* C15 TaCr2, (111) in-plane biaxial strain of +2.25%: GAM calculated electronic band gap 0.00 eV
* cubic Cr3Si (Pm-3n, no. 223), (110) in-plane biaxial strain of -3.6%: r2SCAN meta-GGA calculated electronic band gap 0.00 eV [experiment: unstrained Cr3Si (A15, Pm-3n): band gap = 0 eV (metallic, no gap)]
* SrSnF6 (R-3), on the lattice of BaSnF6: DFT (PBEsol) calculated electronic band gap 4.66 eV
* hexagonal MgZn2O3 (P63mc, no. 186): DFT (PBEsol) calculated electronic band gap 1.31 eV [experiment: MgZn2O3 (alloy, P63mc): band gap = 3.99 eV (film, optical transmission)]
* RbGaH4 (F-43m), +1% biaxial strain in the (111) plane, other dimensions held: TASK calculated electronic band gap 7.13 eV
* tetragonal TiGeO4 (I-4m2, no. 119): HSE06 hybrid DFT calculated electronic band gap 4.02 eV
* monoclinic Sr2MgPbTe4 (P2/m, no. 10): r2SCAN meta-GGA calculated electronic band gap 2.19 eV
* tetragonal ordered Zr0.5Ti0.5Au4 (P4/m, no. 83): r2SCAN meta-GGA calculated electronic band gap 0.00 eV
* monoclinic ordered K1.5Rb0.5CuSb (Pm, no. 6): HSE06 hybrid DFT calculated electronic band gap 1.74 eV
* tetragonal Au5In (P4/mmm, no. 123): DFT-LDA calculated electronic band gap 0.00 eV
* hexagonal ordered W0.75Mo0.25Se2 (P-6m2, no. 187): HSE06 hybrid DFT calculated electronic band gap 1.43 eV
* PtB (I4/mmm): HSE06 hybrid DFT calculated electronic band gap 0.00 eV